Compound & Space group & lab value & Theory & Cell volume per atom [Å³ per atom] \\
\hline
MnTi(SO$_4$)$_3$ & R3c & - & r²SCAN+U & 13.8 \\
SrPtSn$_2$Si & I4mm & - & DFT (r2SCAN) & 23.4 \\
GeN$_2$Br$_2$ & C2/m & - & r²SCAN+rVV10 & 26.3 \\
LiNb$_2$Po$_4$OCl$_{10}$ & P1 & - & r²SCAN+rVV10 & 27.6 \\
Fr$_3$Am$_2$Cl$_8$ & P$\bar{1}$ & - & r²SCAN+rVV10 & 36.1 \\
Co$_6$Ni$_5$Pt & Immm & - & DFT (r2SCAN) & 11.1 \\
BaPt$_2$Sb$_2$ & C2/m & - & r²SCAN+rVV10 & 25.1 \\
La$_8$SnBi$_3$Te$_4$ & R$\bar{3}$m & - & r²SCAN+rVV10 & 35.1 \\
SrY$_3$Fe$_4$O$_{12}$ & Pm & - & r²SCAN+U & 11.4 \\
WFeRuZn & F$\bar{4}$3m & - & DFT (r2SCAN) & 13.6 \\
Cs$_3$TlAs$_2$ & Ibam & - & r²SCAN+rVV10 & 40.2 \\
Ba$_5$LaIn$_6$ & Immm & - & DFT (r2SCAN) & 37.2 \\
Ba$_3$Rh(BO$_3$)$_3$ & R$\bar{3}$ & - & DFT (r2SCAN) & 13.2 \\
Ca$_2$OsN$_4$ & P2$_1$ & - & DFT (r2SCAN) & 15.8 \\
Cu$_2$TiGa & Fm$\bar{3}$m & - & DFT (r2SCAN) & 13.2 \\
TiAu$_4$Al & C2/m & - & DFT (r2SCAN) & 16.6 \\
sinnerite (Cu$_6$As$_4$S$_9$) & - & volume 19.20 Å³/atom (diffraction) & DFT (r2SCAN) & 19.0 \\
BaRe$_2$O$_8$·H$_2$O & P$\bar{1}$ & volume 15.02 Å³/atom (292 K, diffraction) & DFT (r2SCAN) & 15.0 \\
Ag3GeS4 & Pmn21 & - & DFT (r2SCAN) & 22.3 \\
Zr6FeAu2 & P-62m & - & DFT (r2SCAN) & 20.2 \\
WMoCo & Fddd & - & DFT (r2SCAN) & 13.9 \\
SrMgSi & P4/nmm & - & DFT (r2SCAN) & 25.8 \\
ScIrSn2 & Cmcm & - & DFT (r2SCAN) & 20.4 \\
Ag$_4$In$_3$Sn & Pmm2 & - & DFT (r2SCAN) & 21.3 \\